Simulation summary

Compound; Space group; Case; Method; Result; observed
AlB2N3; #8; at 4.5 GPa; r2SCAN+rVV10; theoretical smallest direct gap 3.562 eV; -
ordered Cd0.5Zn0.5S0.5Se0.5; #186; -; GLLB-SC; theoretical smallest direct gap 2.189 eV; Cd0.5Zn0.5S0.5Se0.5 (wurtzite, P63mc): band gap 2.45 eV (film, 300 K, optical transmission)
S2Se4Sn2Ti; #164; -; HSE; theoretical smallest direct gap 0.927 eV; -
ordered NaIn0.5Al0.5Te2; #82; -; LDA+SOC; theoretical smallest direct gap 1.327 eV; -
Br6CaPb2; #166; -; DFT-LDA; theoretical smallest direct gap 2.413 eV; -
HfSnS4; C2/m; +1.5% biaxial strain in the (100) plane; r2SCAN+D3(BJ); theoretical smallest direct gap 0.807 eV; -
CdHgSSe; Ima2; -; B3LYP; theoretical smallest direct gap 1.131 eV; -
C14H14Cl2N2OZn; #2; at 1 GPa; r2SCANh; theoretical smallest direct gap 2.518 eV; -
GaIn2N3; #71; -; HSE; theoretical smallest direct gap 1.634 eV; -
Bi2Cs2Ni; #63; -; HSE; theoretical smallest direct gap 1.302 eV; -
C12H10Cl2HgN2O4; #2; at 2 GPa; HSE06+D3; theoretical smallest direct gap 3.203 eV; -
C2H3N; #14; at 3 GPa; HSE06+D3(BJ); "theoretical smallest direct gap 8.013 eV; hole mass (harmonic mean over directions) 3.052 m_e"; -